Benchmark for CsLuW2O8 (P2/c)

Volume. Calculations give 14.93 Å³/atom with DFT-r2SCAN. Experiment gives 14.43 Å³/atom (diffraction).